First-principles data

Q: What does PBEsol give for Hf2Zr2O in P4/mmm (remark: without LO-TO splitting)?
A: The maximum zone-center phonon frequency (no LO-TO splitting) is 466 cm^-1.

Task: estimate the r2SCAN result for the silver cadmium tin telluride Ag2CdSnTe4 in I-42m, tetragonal.
Answer: calculated band-gap energy 0.1 eV

Task: estimate the PBEsol result for Sc2SiTe in R3m, rhombohedral.
Answer: volume 22 Å3/atom

Task: estimate the SevenNet-0 (machine-learned potential) result for RuIrCuAl3 intermetallic in P2/m, monoclinic.
Answer: bulk modulus B 131 GPa

Q: What does HSE06 give for the scandium aluminum nitride Sc2AlN3 in P-3m1, trigonal ((0001) biaxial strain, ε∥ = +2.4%, ε⊥ = 0)?
A: The calculated band-gap energy is 1.4 eV.

Q: What does r2SCAN give for the lanthanum mercury silicide LaHgSi in I4_1md, tetragonal?
A: The ΔEf is -0.6 eV/atom.

Q: What does PBEsol give for Li3AgI4 in I-42m?
A: The bulk modulus B is 18 GPa.

As measured, CdTiO3 (Pnma) has a band gap of 2.8 eV (powder, diffuse reflectance).
Q: What does GW (G₀W₀@HSE06) give for CdTiO3 in R3c?
A: The calculated band-gap energy is 4.3 eV.

Task: estimate the r2SCAN+rVV10 result for ordered GaP0.5Sb0.5 in R3m, rhombohedral (biaxial ε∥ = +2.4%, (0001) plane).
Answer: ΔE vs. the undeformed cell 12.44 meV per atom and direction-averaged in-plane stress σip (positive for tension) 3.302 GPa

In experiments on Sc3In (P63/mmc), the volume is 23.13 Å³/atom (diffraction).
Task: estimate the r2SCAN result for hexagonal Sc3In.
Answer: volume 23 Å3/atom

Task: estimate the HSE06 result for RuSn2 intermetallic in I4/mcm, tetragonal.
Answer: ΔEf -0.2 eV/atom

Task: estimate the optB86b-vdW result for Zr6Ti4AgPd intermetallic in I4/mmm, tetragonal.
Answer: near-Fermi-level density of states (DOS, window half-width ≈ 0.4 eV) 1.168 states/eV per atom